DFT results

With LDA, we obtain for 1T-HfS₂ (P-3m1, No. 164) (remark: without LO-TO splitting) a top zone-centre optical mode of 343 cm-1. Measurements on it find a highest zone-centre phonon of 337.4 cm⁻¹ (1T, single crystal, 300 K, Raman scattering).
With PBE, we obtain for tetragonal ordered ZnS₀.₅Se₀.₅ (P-4m2, No. 115) (remark: without LO-TO splitting) a top zone-centre optical mode of 271 cm-1.
Calculations on BaLa2FeO6 (R-3) with PET-OMat-S (machine-learned potential) (remark: without LO-TO splitting) yield a top zone-centre optical mode of 494 cm-1.
Calculations on S (P3221) with rev-vdW-DF2 (remark: without LO-TO splitting) yield a top zone-centre optical mode of 478 cm-1. Experiment gives S (orthorhombic (rhombic), Fddd) a highest zone-centre phonon of 477 cm⁻¹ (100 K, Raman-active Ag internal mode, Raman scattering).
Calculations on cubic InAs (F-43m, No. 216) (+6.75% shear strain between [001] and [110]) with PBEsol (remark: without LO-TO splitting) yield a top zone-centre optical mode of 213 cm-1. Experiment gives unstrained InAs (F-43m) a highest zone-centre phonon of 216.3 cm⁻¹ (Raman line scan).
With PBEsol, we obtain for cubic CaNbO₃ (Pm-3m, No. 221) (at 20 GPa) (remark: without LO-TO splitting) a top zone-centre optical mode of 804 cm-1.
Calculations on rhombohedral PbAl₂ZrO₆ (R32, No. 155) with r²SCAN (remark: without LO-TO splitting) yield a top zone-centre optical mode of 770 cm-1.
Calculations on Li2BiNbO6 (R3) with PET-OMAD-S (machine-learned potential) (remark: without LO-TO splitting) yield a top zone-centre optical mode of 750 cm-1.
Calculations on tetragonal ordered Cs₃Cd₀.₅Zn₀.₅Br₅ (I-42m, No. 121) with PET-OMAD-S (machine-learned potential) (remark: without LO-TO splitting) yield a top zone-centre optical mode of 218 cm-1.
With r²SCAN, we obtain for rock-salt CaSe (Fm-3m) (remark: without LO-TO splitting) a top zone-centre optical mode of 180 cm-1. Experiment gives it a highest zone-centre phonon of 168 cm⁻¹ (single crystal, infrared reflection).
With MACE-MPA-0 (machine-learned potential), we obtain for tetragonal La₂ScTiO₆ (P4/mmm, No. 123) (remark: without LO-TO splitting) a top zone-centre optical mode of 673 cm-1.
Calculations on Al3Zn (Pm-3m) with AM05 (remark: without LO-TO splitting) yield a top zone-centre optical mode of 332 cm-1.